Calculated properties

[hybrid DFT (HSE06)] Ag₂Ga₂SSe₃ (C2), +1.6% equibiaxial strain in (001): calculated smallest direct gap = 1.526 eV, strain energy = 3.028 meV/atom, ⟨σ∥⟩ (tension positive) = 1.250 GPa
[hybrid DFT (HSE06)] GaAlBAs₃ (P3m1), at 2.5 GPa: calculated smallest direct gap = 1.137 eV
[r²SCANh] chalcopyrite AgGaSe₂: calculated smallest direct gap = 1.395 eV; vs experiment: band gap 1.8 eV (chalcopyrite, 298 K)
[CAM-B3LYP+SOC] lanthanum scandium oxide LaSc₅O₉ (Cm), -1.6% [010] uniaxial strain: calculated smallest direct gap = 8.130 eV
[hybrid DFT (HSE06)] Pb₄F₄I₃Br (I4mm): calculated smallest direct gap = 2.787 eV
[hybrid DFT (HSE06)] silver tantalum oxide AgTaO₃ (R-3c): calculated smallest direct gap = 3.300 eV
[MS-PBEl] scandium aluminum nitride ScAl₄N₅ (I-4m2): calculated smallest direct gap = 2.900 eV; vs experiment: Al0.8Sc0.2N (alloy, P63mc): band gap 5.0 eV (film, absorption edge from spectroscopic ellipsometry)
[rSCAN] ScSeCl (F-43m): calculated smallest direct gap = 1.732 eV
[r²SCANh] francium gold bromide Fr₄AuBr₃ (Cmmm): calculated smallest direct gap = 4.059 eV
[hybrid DFT (HSE06)] magnesium zinc sulfide MgZnS₂ (P-4m2): calculated smallest direct gap = 3.839 eV
[hybrid DFT (HSE06)] Na₂SrGeBr₆ (R3), in the unit cell of Na₂SrSnBr₆: calculated smallest direct gap = 4.533 eV
[revTPSS] gallium nitride GaN (P4₂/mnm), at 8 GPa: calculated smallest direct gap = 2.010 eV; vs experiment: GaN (2H, P63mc) at ambient pressure: band gap 3.39 eV (direct)
[hybrid DFT (HSE06)] Zn3S2Te (P3m1): calculated smallest direct gap = 1.264 eV
[GW (G0W0@HSE06)] lithium calcium silicide Li₂CaSi (F-43m): calculated smallest direct gap = 1.665 eV
[AM05] intermetallic Be₄IrIn (F-43m): calculated smallest direct gap = 0.842 eV
[GW (G0W0@PBE)] lithium hafnium nitride Li₂HfN₂ (P-3m1): calculated smallest direct gap = 3.700 eV
[hybrid DFT (HSE06)] magnesium mercury telluride MgHg₂Te₃ (Imm2), at 4 GPa: calculated smallest direct gap = 1.239 eV
[HISS+SOC] In₅Al₃As₄Sb₄ (R3m): calculated smallest direct gap = 0.149 eV
[DD-r²SCANH] gallium aluminum nitride GaAlN₂ (R-3m), under +1.5% shear between [0001] and [1-100]: calculated smallest direct gap = 4.620 eV
[DFT (r2SCAN)] Mg3S2Se (Immm): calculated smallest direct gap = 2.951 eV
[HSE06+D3(BJ)] zinc nitride ZnN₆ (P2₁/c): calculated smallest direct gap = 5.334 eV
[DFT (LDA)] rubidium sodium indium iodide Rb₂NaInI₄ (P2/m), -1.5% equibiaxial strain in (100): calculated smallest direct gap = 2.709 eV
[MS-B86bl] Sr4Au4As3P (Imm2): calculated smallest direct gap = 0.425 eV
[TASK] PS2 (C2/m): calculated smallest direct gap = 1.355 eV